Calculated properties

Calculations on AgAlSe2 (space group Pna21) with HSE yield a calculated lowest direct band-gap energy E_dir of 2.434 eV and a direction-averaged hole mass m_h (harmonic mean) of 0.537 mₑ. In the lab, AgAlSe2 (I-42d) shows a band gap of 2.7 eV (powder, diffuse reflectance).
Calculations on CsRbCdFeH6 (space group P3m1) (at the lattice parameters of CsRbMgFeH6) with LMBJ (remark: doubtful) yield a direction-averaged hole mass m_h (harmonic mean) of 9.296 mₑ.
With SevenNet-0 (machine-learned potential), we obtain for KMgAsO4 (space group I-4) a G_Hill of 14.64 GPa, a Young's modulus (Voigt–Reuss–Hill average) of 38.98 GPa, a single-crystal elastic constant C11 of 68.62 GPa, a single-crystal elastic constant C12 of 22.65 GPa, a single-crystal elastic constant C13 of 29.62 GPa and a single-crystal elastic constant C33 of 48.46 GPa.
With SCAN, we obtain for Y2Sc2BiTe3 (space group Cmmm) a density of states within about 0.2 eV of the Fermi energy of 0.587 states/eV per atom.
Calculations on InSe (space group P41212) with GGA-PBEsol yield a calculated electronic band gap of 1.6 eV. In the lab, InSe (phase not stated) shows a band gap of 1.2 eV.
With GGA-PBEsol, we obtain for CoNi3GeSi3 (space group R3) a density of states within about 0.2 eV of the Fermi energy of 0.363 states/eV per atom, a G_Hill of 69.58 GPa, a Young's modulus (Voigt–Reuss–Hill average) of 187.0 GPa, a single-crystal elastic constant C11 of 298.3 GPa, a single-crystal elastic constant C12 of 154.8 GPa and a single-crystal elastic constant C13 of 148.6 GPa.
With HSE, we obtain for BeCu2SnTe4 (space group I-4) a calculated electronic band gap of 0.7 eV.
Calculations on SrCoMgGa2 (space group P4/mmm) with MACE-MPA-0 (machine-learned potential) yield an average volume per atom of 21 A^3/atom.
Calculations on Cs2RbAsF6 (space group Fm-3m) (-1.2% equibiaxial strain in (110)) with HSE yield an average volume per atom of 21 A^3/atom.
Calculations on BaSrPCl (space group R3m) with PET-MAD-S 1.6 (machine-learned potential) yield a single-crystal elastic constant C44 of 17.89 GPa, a Poisson's ratio (Voigt–Reuss–Hill average) of 0.233, a longitudinal acoustic velocity (polycrystalline average) of 3.758 km/s, an isotropic aggregate V_S of 2.217 km/s and a Debye temperature from elastic constants of 228.4 K.
Calculations on Lu2BiO2 (space group I4/mmm) (at 4 GPa) with GGA-PBEsol yield an average volume per atom of 18 A^3/atom.
With r²SCAN, we obtain for Hf3Co (space group Cmcm) an E_f of -0.2 eV per atom.
Calculations on Ta2BSe2 (space group R-3m) with rev-vdW-DF2 yield an average volume per atom of 18 A^3/atom.
With HSE, we obtain for Ti6RuRh (space group I4/mmm) (at the lattice parameters of Zr6RuRh) a calculated electronic band gap of 0.0 eV.
Calculations on TiCu7 (space group Fm-3m) with r²SCAN yield an E_f of 0.1 eV per atom.
Calculations on ZnSnS (space group P3m1) with GGA-PBEsol yield an average volume per atom of 20 A^3/atom.
With GGA-PBEsol, we obtain for TlInF6 (space group R-3) (at the lattice parameters of TlGaF6) a compression modulus of 50 GPa.
With r²SCAN+D3(BJ), we obtain for HfSSe (space group C2/m) (at 6 GPa) a CBM effective mass of 0.47 mₑ.
Calculations on Mn2SiGe (space group P21) with GGA-PBEsol yield a longitudinal acoustic velocity (polycrystalline average) of 7.228 km/s, an isotropic aggregate V_S of 4.263 km/s and a Debye temperature from elastic constants of 617.5 K.
With HSE06+D3, we obtain for C4H5N3O2 (space group P1) a calculated electronic band gap of 3.4 eV.
Calculations on CuBiTe (space group C2/c) (on the lattice of AuBiTe) with LDA (remark: doubtful: it relaxed to a cell whose proportions differ from the given one's by over 8%) yield a density of states within about 0.4 eV of the Fermi energy of 0.416 states/eV per atom.
With r²SCAN, we obtain for Fr2CuCl5 (space group P4/mmm) (-1.5% equibiaxial strain in (001)) a density of states within about 0.2 eV of the Fermi energy of 0.341 states/eV per atom, a spin polarization ratio near the Fermi energy of 59.06 %, an E_strained − E_unstrained of 1.250 meV atom⁻¹ and a ⟨σ_∥⟩ (tension positive) of -0.210 GPa.
With SevenNet-0 (machine-learned potential), we obtain for BaMnO3 (space group P-3m1) (remark: not the ground state) a compression modulus of 104 GPa.
Calculations on Ru3Ir (space group P3m1) (-2.4% biaxial strain in the (0001) plane) with GGA-PBEsol yield a lattice parameter a of 2.635 angstrom, a cell parameter along the c axis of 26.00 angstrom, a density ρ of 15.78 g/cc, a mean nearest-neighbour (NN) spacing of 2.618 angstrom, a shortest Ru–neighbor distance in the first coordination shell of 2.594 angstrom and a longest Ru bond length in the first coordination shell of 2.686 angstrom.